[DFT-r2SCAN] Ra2Y2O5 (space group Pbam): average volume per atom = 18.6 Å³ per atom
[DFT-r2SCAN] AgHg2InS4 (space group Pmn21): average volume per atom = 25.3 Å³ per atom
[DFT-r2SCAN] MgTi4Co5 (space group P4/mmm): average volume per atom = 13.4 Å³ per atom
[DFT-r2SCAN] monoclinic Lu2Zr2O7 (space group C2/m): average volume per atom = 15.8 Å³ per atom
[DFT-r2SCAN] rutile MnF2 (space group P42/mnm): average volume per atom = 13.0 Å³ per atom [expt.: volume = 13.10 Å³/atom (diffraction)]
[DFT-r2SCAN] tetragonal Ni6GaSi (space group P4/mmm): average volume per atom = 10.7 Å³ per atom
[r2SCAN+rVV10] AlB2-type tantalum diboride: average volume per atom = 9.1 Å³ per atom [expt.: volume = 8.98 Å³/atom (diffraction)]
[r2SCAN+rVV10] MgMnTe2 (space group P-4m2): average volume per atom = 32.1 Å³ per atom
[DFT-r2SCAN] trigonal SrMg2O3 (space group P-3m1): average volume per atom = 11.6 Å³ per atom
[DFT-r2SCAN] monoclinic Mg2GaPN4 (space group Pc): average volume per atom = 11.0 Å³ per atom
[HSE06+D3] monoclinic silicon diselenide (SiSe2) (space group P2_1/c): average volume per atom = 25.5 Å³ per atom [expt.: SiSe2 (Ibam): volume = 28.28 Å³/atom (diffraction)]
[DFT-r2SCAN] rhombohedral CdIn4Sb4Se (space group R3m): average volume per atom = 34.1 Å³ per atom
[r2SCAN+rVV10] triclinic potassium tetraamidozincate (K2Zn(NH2)4) (space group P-1): average volume per atom = 10.8 Å³ per atom
[DFT-r2SCAN] YAlSe3 (space group P21/c): average volume per atom = 27.7 Å³ per atom
[r2SCAN+rVV10] chalcopyrite copper indium telluride: average volume per atom = 29.9 Å³ per atom [expt.: volume = 29.33 Å³/atom (diffraction)]
[DFT-r2SCAN] In3Se4 (space group Fd-3m): average volume per atom = 27.7 Å³ per atom
[r2SCAN+rVV10] trigonal Bi4CdSe7 (space group P-3m1): average volume per atom = 28.0 Å³ per atom
[r2SCAN+rVV10] monoclinic Ag2Mg2TeO6 (space group C2/m): average volume per atom = 13.6 Å³ per atom
[DFT-r2SCAN] tetragonal La2SnO2 (space group I4/mmm): average volume per atom = 23.9 Å³ per atom
[DFT-r2SCAN] monoclinic Fe3NiAs4 (space group Pm): average volume per atom = 14.0 Å³ per atom
[DFT-r2SCAN] orthorhombic LaNiCd (space group Cmcm): average volume per atom = 22.4 Å³ per atom
[DFT-r2SCAN] skutterudite Rh2Ge3Se3: average volume per atom = 19.8 Å³ per atom
[DFT-r2SCAN] tetragonal BaAg8Al4 (space group I4/mmm): average volume per atom = 18.8 Å³ per atom
[r2SCAN+rVV10] hexagonal indium monosulfide (InS) (space group P6_3/mmc): average volume per atom = 26.4 Å³ per atom [expt.: InS (Pnnm): volume = 23.29 Å³/atom (diffraction)]